Calculated properties

[DFT-PBEsol] Ti4C3N (Pm-3m), F substituting for N, 1 in 4: density of states within about 0.4 eV of the Fermi level = 0.265 states/eV per atom
[SevenNet-l3i5 (machine-learned potential)] SrPbHfTiO₆ (I-4): highest zone-centre vibration of the computed cell = 783.7 cm⁻¹
[SevenNet-0 (machine-learned potential)] Ti₃Co₂PdGe₃ (Amm2): bulk modulus = 148 GPa
[rSCAN] GeSi4 (C2/m), (100) surface, 11.3 Å film, hydrogen-capped: ionization energy = 4.98 eV
[DFT-PBE] (100) PdNiGeSi surface (Pmn2₁), 5.2 Å thick film: density of states within about 0.2 eV of the Fermi level = 0.431 states/eV per atom
[DFT-PBE] In5PAs4 (R3m), (11-20) surface, 8.6 Å film: electron affinity = 3.89 eV
[DFT-PBE] NbMoSi4 (Cmmm), (100) surface, 9.2 Å film: density of states within about 0.2 eV of the Fermi level = 0.625 states/eV per atom
[PET-MAD-S 1.6 (machine-learned potential)] MgZrSb2 (R-3m), (11-20) surface, 6.0 Å film: surface energy = 0.96 J/m²
[MACE-MPA-0 (machine-learned potential)] B6N3As2P (P31m): formation energy = -0.02 eV per atom
[r2SCAN+D3(BJ)] (001) B1 rubidium chloride surface, 6.5 Å thick film: electron affinity = 0.76 eV; vs observed: RbCl (Fm-3m): electron affinity = 0.5 eV (film, photoelectric yield with synchrotron radiation)
[PET-OMAD-S+D3(BJ) (machine-learned potential)] Ga4Te2SeS (Pm): formation energy = -0.41 eV per atom
[MACE-MPA-0 (machine-learned potential)] (10-11) FePt₂Ni₂ surface (R-3m), 4.6 Å thick film: surface energy = 1.96 J/m²
[DFT-PBE] (11-20) CaEu surface (P-6m2), 11.7 Å thick film: surface energy = 0.51 J/m²
[DFT-PBE] (110) sodium chloride surface, 4.0 Å thick film: theoretical band gap = 4.51 eV; vs observed: bulk NaCl (Fm-3m): band gap = 8.9 eV
[DFT-PBE] V, (110) film, about 11 Å thick, with W for the outermost V: mean distance to the nearest neighbour = 2.590 Å, height between the outermost atoms = 8.618 Å, distance from a replaced site to the nearest atom of the rest of the film = 2.665 Å
[DFT-PBEsol] FeCo₃PtNi₃ (Pmm2), Ir dopant on a Co site (site 2 of 2), x_Ir = 16.7%: density of states within about 0.4 eV of the Fermi level = 1.218 states/eV per atom, spin polarisation near the Fermi level = -39.79 %, net spin moment of the cell = 18.36 μB, largest spin moment on one atom = 2.721 μB
[MACE-MPA-0 (machine-learned potential)] Ru₂Pt₂NiAl₅ (P4mm): formation energy = -0.80 eV per atom
[DFT-PBE] CdZnO2 (R3m), neutral Zn interstitial, 28-atom cell, from the pure elements: formation energy = 0.96 eV
[DFT-PBEsol] (11-20) 6R-calcium digermanide surface (R-3m), 4.0 Å thick film: work function = 3.89 eV
[r2SCAN+D3(BJ)] Ga4AlAs5 (Imm2), (100) surface, 4.0 Å film: theoretical band gap = 1.95 eV; vs observed: Al0.2Ga0.8As (alloy, F-43m): band gap = 1.7 eV (film, host layers of quantum well solar cell)
[PBE+D3(BJ)] CdHgSTe (Pmm2) (remark: doubtful: it includes the strain energy of another functional's geometry): formation energy = -0.30 eV per atom
[PBE+D3] antifluorite Rb2Se (Fm-3m), (110) surface, 17.2 Å film: ionization energy = 3.37 eV
[DFT-PBEsol] (010) In₂GaAs₂Sb surface (Imm2), 19.6 Å thick film: electron affinity = 4.39 eV
[DFT-PBEsol] Sn₃Si₅ (P-43m): formation energy = 0.14 eV per atom